compound & symmetry & case & measured & method & remark & result \\
\hline
monoclinic ordered Sb$_{2}$Se$_{0.5}$Te$_{2.5}$ & Cm, #8 & neutral $\mathrm{Se_{Te}}$ center (site 3 of 5), 30-atom supercell, referenced to the pure elements & - & LDA+SOC & doubtful: it includes the strain energy of another functional's geometry & formation energy -0.17 eV \\
monoclinic GeSiCSn & Pm, #6 & neutral $\mathrm{V_{Sn}}$ center (site 1 of 2), 32-atom supercell, referenced to the pure elements & - & r2SCAN & - & formation energy 0.05 eV \\
tetragonal YCo$_{2}$SiP & I4mm, #107 & $\mathrm{Ni_{Co}}$ center, 1 in every 10 substituted & - & PET-OMat-S (machine-learned potential) & - & substitution energy 0.09 eV \\
Ca2CoWO6 & Fm-3m & - & - & r2SCAN & - & density of states within about 0.4 eV of the Fermi level 0.297 states/eV per atom; spin polarisation near the Fermi level -99.35 %; largest spin moment on one atom 2.717 μB \\
tetragonal RhCu$_{2}$In(100) & I-4m2, #119 & 5.8 Å thick layer & - & r2SCAN+SOC & doubtful: it includes the strain energy of another functional's geometry & surface energy 1.52 J/m2 \\
triclinic Al$_{3}$Ga$_{3}$P$_{5}$As & P1, #1 & - & - & rVV10 & doubtful: it includes the strain energy of another functional's geometry & energy of mixing from Ga6P5As and Al6P5As in the C2 structure 2.680 meV/atom \\
chalcopyrite MgSiP$_{2}$ & - & $\mathrm{Sb_{Mg}}$ center, 1 in every 16 substituted & undoped MgSiP2 (chalcopyrite, I-42d): band gap 2.34 eV (UV-vis-NIR transmittance) & r2SCAN50 & doubtful: the k-mesh, or the interpolation on it, may be too coarse & theoretical widest gap near the Fermi level 2.016 eV; theoretical gap between filled and empty levels 2.016 eV \\
trigonal Pd$_{2}$AuAgSn$_{4}$ & P-3m1, #164 & - & - & GAM & doubtful: it includes the strain energy of another functional's geometry & formation energy -0.09 eV/atom \\